{"formula": "B4UW", "sg": "Cmmm", "case": "neutral uranium antisite on the tungsten site, 24-atom host supercell", "xc": "rVV10", "remark": "doubtful", "net magnetic moment of the simulation cell (spin only) [μ_B]": 2.386}
{"formula": "W2S3Se", "sg": "Cm", "case": "sheet, 2 layers", "xc": "r2SCAN+rVV10", "effective mass of electrons [m0]": 0.41}
{"formula": "K2Au2ZrTe4", "sg": "C222", "xc": "DFT-HSE06", "mass density [g cm⁻³]": 5.952, "average nearest-neighbor distance ⟨dNN⟩ [angstrom]": 2.985, "cell parameter a [angstrom]": 6.382, "unit-cell parameter b [angstrom]": 14.71, "c-axis lattice parameter [angstrom]": 6.381, "mean nearest-neighbour (NN) distance of gold for a coordination number of 4 [angstrom]": 2.784}
{"formula": "In4STe3", "sg": "Pm", "xc": "DFT-r2SCAN", "remark": "doubtful: it relaxed to a cell whose proportions differ from the given one's by over 8%", "bulk elastic modulus [GPa]": 21}
{"formula": "AgAl5", "sg": "P-3m1", "case": "lead atom occupying an aluminum lattice site (site 1 of 3), 1-in-20 replacement", "xc": "DFT-r2SCAN", "substitution energy [eV]": 1.79}
{"formula": "InGaAlP3", "sg": "Cc", "case": "(010) surface, 17.8 Å film", "xc": "DFT (LDA)", "VBM depth below vacuum [eV]": 5.48}
{"formula": "LaCrS3", "sg": "Pnma", "case": "Sb substituting for S (next to 2 Cr), 1 in 24", "xc": "DFT-r2SCAN", "cell parameter a [angstrom]": 7.850, "unit-cell parameter b [angstrom]": 3.861, "c-axis lattice parameter [angstrom]": 13.36, "average nearest-neighbor distance at the 2-coordinate dopant site [angstrom]": 2.693, "volume change per atom [%]": 1.587}
{"formula": "GeSi4", "sg": "I41/a", "case": "Sb substituting for Ge, 1 in 8", "xc": "rev-vdW-DF2", "computed maximum gap around the Fermi energy [eV]": 0.643, "computed energy gap between occupied and unoccupied states [eV]": 0.000, "measured": "Si0.8Ge0.2 (alloy, amorphous): optical gap = 1.62 eV (film, hydrogenated (a-Si1-xGex:H), glow discharge)"}
{"formula": "C2LaLiO6", "sg": "C2/c", "case": "neutral oxygen self-interstitial, vs. pure elements, 40 atoms/cell", "xc": "DFT-HSE06", "remark": "doubtful: it includes the strain energy of another functional's geometry", "formation energy E_f [eV]": 1.89}
{"formula": "Mo2SeTe3", "sg": "Cm", "case": "two-dimensional structure, 3 layers thick", "xc": "HISS", "remark": "doubtful", "VBM depth below vacuum [eV]": 5.61}
{"formula": "MoRh2(100)", "sg": "Pnma", "case": "7.1 Å slab", "xc": "DFT-r2SCAN", "computed energy gap [eV]": 0.00, "measured": "bulk MoRh2 (ε, hexagonal, P63/mmc): band gap = 0 eV (a metal, no gap)"}
{"formula": "Ca2Nb2O7", "sg": "C2/m", "case": "(110) surface, 5.5 Å film", "xc": "r2SCAN+rVV10", "VBM depth below vacuum [eV]": 7.20}
{"formula": "Ba2Bi2Sn(001)", "sg": "Immm", "case": "10.2 Å slab", "xc": "DFT-PBEsol", "work function [eV]": 1.50}
{"formula": "Pt3S3Se7Sn2", "sg": "P3m1", "case": "neutral platinum vacancy (site 1 of 3), 45-atom host supercell", "xc": "OFR2", "N(E) within ~0.4 eV of EF [states/eV per atom]": 0.280}
{"formula": "Bi2CaF8", "case": "(100) thin film, thickness ≈ 8 Å, indices referred to the ordered cell, Br substituted for the outermost F", "xc": "BEEF-vdW", "remark": "doubtful", "work function [eV]": 4.48}
{"formula": "Sc4Sn3", "sg": "I-43d", "case": "neutral scandium vacancy, tin-rich, 28 atoms/cell", "xc": "DFT-r2SCAN", "formation energy E_f [eV]": 1.40}
{"formula": "CaFeO5Sb", "sg": "C2/c", "case": "manganese atom occupying an iron lattice site, 1-in-4 replacement", "xc": "DFT-r2SCAN", "net magnetic moment of the simulation cell (spin only) [μ_B]": 1, "maximum local spin moment [μ_B]": 3.835}
{"formula": "fluorite-type In2Pt", "case": "cadmium atom occupying a platinum lattice site, with 25% cadmium", "xc": "MS2", "N(E) within ~0.4 eV of EF [states/eV per atom]": 0.393}
{"formula": "GeRhSc2Si", "sg": "C2/m", "xc": "DFT-PBEsol", "remark": "without LO-TO splitting", "ω_max(Γ) [1/cm]": 410}
{"formula": "Al2Cu2FeHf2Pd", "sg": "Pmm2", "case": "neutral hafnium vacancy, vs. pure elements, 32 atoms/cell", "xc": "DFT-PBEsol", "formation energy E_f [eV]": 1.74}
{"formula": "CdO3V", "sg": "Pnma", "xc": "PET-OMat-S (machine-learned potential)", "average volume per atom [Å³/atom]": 14.2, "measured": "volume = 13.39 Å³/atom (diffraction)"}
{"formula": "ScInZnSe3", "sg": "P21/m", "case": "(001) surface, 9.7 Å film", "xc": "DFT-HSE06", "computed energy gap [eV]": 2.01}
{"formula": "WMoSe3Te", "sg": "P-3m1", "xc": "HSE06+D3(BJ)", "computed maximum gap around the Fermi energy [eV]": 1.167, "computed energy gap between occupied and unoccupied states [eV]": 1.167}
{"formula": "LaTlSSe", "sg": "R3m", "case": "(11-20) surface, 6.4 Å film", "xc": "N12-SX", "VBM depth below vacuum [eV]": 4.48}
{"formula": "SSe3V5", "sg": "Cm", "xc": "HISS", "remark": "doubtful: it includes the strain energy of another functional's geometry", "mixing enthalpy with respect to I4/m V5Se4 and I4/m V5S4 [meV atom⁻¹]": 3.409}
{"formula": "Cd3O2S", "sg": "Cc", "xc": "DFT-HSE06", "cell parameter a [angstrom]": 6.502, "unit-cell parameter b [angstrom]": 11.37, "c-axis lattice parameter [angstrom]": 6.463, "mass density [g cm⁻³]": 5.893, "average nearest-neighbor distance ⟨dNN⟩ [angstrom]": 2.249, "angle β between the conventional lattice vectors a and c [°]": 108.8}
{"formula": "AuGa", "case": "(10-10) thin film, with a thickness of about 10 Å", "xc": "DFT-r2SCAN", "N(E) within ~0.2 eV of EF [states/eV per atom]": 0.418}
{"formula": "Au6CuIn2", "sg": "P42/mnm", "xc": "DFT-PBEsol", "formation energy per atom [eV/atom]": -0.12}
{"formula": "Sc3ZnAl2", "sg": "P4/mmm", "case": "(110) surface, 9.3 Å film", "xc": "DFT-r2SCAN", "work function [eV]": 3.72}
{"formula": "AgCl6InK(100)", "sg": "C2", "case": "3.5 Å slab", "xc": "DFT-r2SCAN", "average nearest-neighbor distance ⟨dNN⟩ [angstrom]": 2.449, "z_max − z_min of the slab's atomic positions [angstrom]": 2.606, "closest atom–atom distance [angstrom]": 2.365}
{"formula": "AuLi2Sn2(001)", "sg": "I4_1/amd", "case": "19.6 Å slab", "xc": "r2SCAN+SOC", "remark": "doubtful", "N(E) within ~0.2 eV of EF [states/eV per atom]": 0.345}
{"formula": "Y3CuO6", "sg": "P-1", "case": "(110) surface, 11.5 Å film", "xc": "r2SCAN+D3(BJ)", "remark": "doubtful: it includes the strain energy of another functional's geometry", "surface energy per unit area [J/m^2]": 1.39}